Within MACE-MPA-0+D3(BJ) (machine-learned potential), tetragonal Al₂InSc₂N₅ (space group I4/mmm, No. 139) is found to have an elastic modulus C44 of 141.4 GPa, an isotropic Poisson ratio (VRH) of 0.233, a longitudinal acoustic velocity (polycrystalline average) of 8.789 km/s, a transverse sound velocity vt of the polycrystalline aggregate of 5.186 km/s and a Debye temperature ΘD from the average sound velocity of 779.6 K.
trigonal Ti₂Zr₃HfN₆ (space group P3̄m1, No. 164) was studied in SevenNet-l3i5 (machine-learned potential), where its elastic modulus C44 equals 151.0 GPa, its isotropic Poisson ratio (VRH) equals 0.288, its longitudinal acoustic velocity (polycrystalline average) equals 7.365 km/s, its transverse sound velocity vt of the polycrystalline aggregate equals 4.017 km/s and its Debye temperature ΘD from the average sound velocity equals 594.3 K.
hexagonal NbC (space group P6̄m2, No. 187) was studied in MACE-MPA-0 (machine-learned potential), where its elastic modulus C44 equals 48.64 GPa, its isotropic Poisson ratio (VRH) equals 0.389, its longitudinal acoustic velocity (polycrystalline average) equals 7.771 km/s, its transverse sound velocity vt of the polycrystalline aggregate equals 3.318 km/s and its Debye temperature ΘD from the average sound velocity equals 491.1 K. Experiment gives NbC (Fm-3m) a Debye temperature of 790 K (calorimetric, T³ term of the low-temperature heat capacity). Experiment gives NbC (fcc, Fm-3m) a Poisson's ratio of 0.21.
Fe2Pt2Co3 (space group I4/mmm) was studied in MACE-MPA-0 (machine-learned potential), where its elastic modulus C44 equals 114.5 GPa, its isotropic Poisson ratio (VRH) equals 0.308, its longitudinal acoustic velocity (polycrystalline average) equals 4.971 km/s, its transverse sound velocity vt of the polycrystalline aggregate equals 2.619 km/s and its Debye temperature ΘD from the average sound velocity equals 372.4 K.
tetragonal NbCs₃O₈ (space group I4̄2m, No. 121) was studied in MACE-MPA-0 (machine-learned potential), where its elastic modulus C44 equals 11.39 GPa, its isotropic Poisson ratio (VRH) equals 0.326, its longitudinal acoustic velocity (polycrystalline average) equals 3.339 km/s, its transverse sound velocity vt of the polycrystalline aggregate equals 1.698 km/s and its Debye temperature ΘD from the average sound velocity equals 208.8 K.
Within PET-OMat-S (machine-learned potential), In5P3As2 (space group R3m) is found to have an elastic modulus C44 of 25.65 GPa, an isotropic Poisson ratio (VRH) of 0.271, an estimated Vickers hardness (empirical correlation) of 4.372 GPa, a longitudinal acoustic velocity (polycrystalline average) of 4.336 km/s, a transverse sound velocity vt of the polycrystalline aggregate of 2.432 km/s and a Debye temperature ΘD from the average sound velocity of 266.3 K.
Within LDA, Cr (space group Im-3m) is found to have an elastic modulus C44 of 89.53 GPa, an isotropic Poisson ratio (VRH) of 0.320, a longitudinal acoustic velocity (polycrystalline average) of 7.682 km/s, a transverse sound velocity vt of the polycrystalline aggregate of 3.954 km/s and a Debye temperature ΘD from the average sound velocity of 596.4 K. As measured, it has a C44 of 99 GPa (bcc, 298 K), a Poisson's ratio of 0.21 (isotropic), a longitudinal speed of sound of 6622 m/s (bcc, polycrystal), a transverse speed of sound of 3860 m/s and a Debye temperature of 630 K (calorimetric, low-temperature limit).
Within Stillinger-Weber (force field), Cd4HgS5 (space group R3m) is found to have an elastic modulus C44 of 34.49 GPa.
delta-TiN was studied in r2SCAN, where its elastic modulus C44 equals 177.7 GPa. Experimentally, it has a C44 of 163 GPa (cubic).
PtHg2 (space group Fm-3m) was studied in PBE, where its elastic modulus C44 equals 12.45 GPa.
tetragonal HfYN₂ (space group P4/mmm, No. 123) was studied in PET-OMat-S (machine-learned potential), where its elastic modulus C44 equals 137.4 GPa, its isotropic Poisson ratio (VRH) equals 0.214, its longitudinal acoustic velocity (polycrystalline average) equals 6.459 km/s, its transverse sound velocity vt of the polycrystalline aggregate equals 3.896 km/s and its Debye temperature ΘD from the average sound velocity equals 545.7 K.
Within PET-MAD-S 1.6 (machine-learned potential), tetragonal InSi₂VO₈ (space group I4̄m2, No. 119) is found to have an elastic modulus C44 of 63.81 GPa, an isotropic Poisson ratio (VRH) of 0.327, a longitudinal acoustic velocity (polycrystalline average) of 8.334 km/s, a transverse sound velocity vt of the polycrystalline aggregate of 4.226 km/s and a Debye temperature ΘD from the average sound velocity of 651.5 K.
trigonal HgCdSeTe (space group P3m1, No. 156) was studied in Stillinger-Weber (force field), where its elastic modulus C44 equals 17.94 GPa, its isotropic Poisson ratio (VRH) equals 0.315, its longitudinal acoustic velocity (polycrystalline average) equals 3.236 km/s, its transverse sound velocity vt of the polycrystalline aggregate equals 1.683 km/s and its Debye temperature ΘD from the average sound velocity equals 178.9 K.
cubic CsGeCl₃ (space group Pm3̄m, No. 221) (at the lattice parameters of CsGeBr₃) was studied in AM05, where its elastic modulus C44 equals 9.69 GPa, its isotropic Poisson ratio (VRH) equals 0.202, its longitudinal acoustic velocity (polycrystalline average) equals 2.968 km/s, its transverse sound velocity vt of the polycrystalline aggregate equals 1.814 km/s and its Debye temperature ΘD from the average sound velocity equals 184.8 K.
B2 MoTa (at the lattice parameters of WMo) was studied in PBE, where its elastic modulus C44 equals 84.59 GPa, its isotropic Poisson ratio (VRH) equals 0.342, its longitudinal acoustic velocity (polycrystalline average) equals 5.403 km/s, its transverse sound velocity vt of the polycrystalline aggregate equals 2.649 km/s and its Debye temperature ΘD from the average sound velocity equals 351.7 K.
Within PET-OMat-S (machine-learned potential), HgZnS2 (space group P3m1) is found to have an elastic modulus C44 of 22.49 GPa.
Within AM05, face-centered cubic Hf is found to have an elastic modulus C44 of 71.82 GPa, a directionally averaged bare plasma frequency of 6.676 eV, a direction-averaged ρλ of 5.862 10⁻¹⁶ Ω m², an isotropic Poisson ratio (VRH) of 0.320, a longitudinal acoustic velocity (polycrystalline average) of 3.576 km/s and a transverse sound velocity vt of the polycrystalline aggregate of 1.839 km/s. In experiments on Hf (P63/mmc), the Poisson's ratio is 0.3 (polycrystal, 97% Hf, 2.8% Zr). In experiments on Hf (hcp, P63/mmc), the longitudinal speed of sound is 3671 m/s (293 K) and the transverse speed of sound is 2000 m/s.
Within PET-OMAD-S (machine-learned potential), tetragonal Hf₂SrBaO₆ (space group P4/mmm, No. 123) (at the lattice parameters of BaSrTi₂O₆) is found to have an elastic modulus C44 of 89.53 GPa, an isotropic Poisson ratio (VRH) of 0.307, a longitudinal acoustic velocity (polycrystalline average) of 7.227 km/s, a transverse sound velocity vt of the polycrystalline aggregate of 3.817 km/s and a Debye temperature ΘD from the average sound velocity of 552.4 K.
trigonal Ga₃As₂Sb (space group P3m1, No. 156) (at the lattice parameters of In₃As₂Sb) was studied in PET-OMAD-S (machine-learned potential), where its elastic modulus C44 equals 23.42 GPa, its isotropic Poisson ratio (VRH) equals 0.035, its longitudinal acoustic velocity (polycrystalline average) equals 3.438 km/s, its transverse sound velocity vt of the polycrystalline aggregate equals 2.387 km/s and its Debye temperature ΘD from the average sound velocity equals 247.8 K.
TiLi2Al (space group Fm-3m) was studied in r2SCAN, where its elastic modulus C44 equals 78.74 GPa, its isotropic Poisson ratio (VRH) equals 0.182, its longitudinal acoustic velocity (polycrystalline average) equals 7.164 km/s, its transverse sound velocity vt of the polycrystalline aggregate equals 4.466 km/s and its Debye temperature ΘD from the average sound velocity equals 598.2 K.
Within PET-MAD-S 1.6 (machine-learned potential), rhombohedral PtZnAs₂ (space group R3m, No. 160) is found to have an elastic modulus C44 of 7.93 GPa, an isotropic Poisson ratio (VRH) of 0.431, a longitudinal acoustic velocity (polycrystalline average) of 3.466 km/s, a transverse sound velocity vt of the polycrystalline aggregate of 1.203 km/s and a Debye temperature ΘD from the average sound velocity of 145.6 K.
Within PBE, trigonal AlIn₂As₃ (space group P3m1, No. 156) (at the lattice parameters of In₂GaAs₃) is found to have an elastic modulus C44 of 25.38 GPa, an isotropic Poisson ratio (VRH) of 0.266, a longitudinal acoustic velocity (polycrystalline average) of 4.312 km/s, a transverse sound velocity vt of the polycrystalline aggregate of 2.435 km/s and a Debye temperature ΘD from the average sound velocity of 266.5 K.
rhombohedral TiNb₂TaC₃ (space group R3m, No. 160) was studied in MACE-MPA-0 (machine-learned potential), where its elastic modulus C44 equals 5.51 GPa.
Within PET-OMAD-S (machine-learned potential), 2H-SiC (space group P63mc) (started as wurtzite) is found to have an elastic modulus C44 of 155.6 GPa and an energy per atom referenced to the P63mc structure of 3.81 meV atom⁻¹.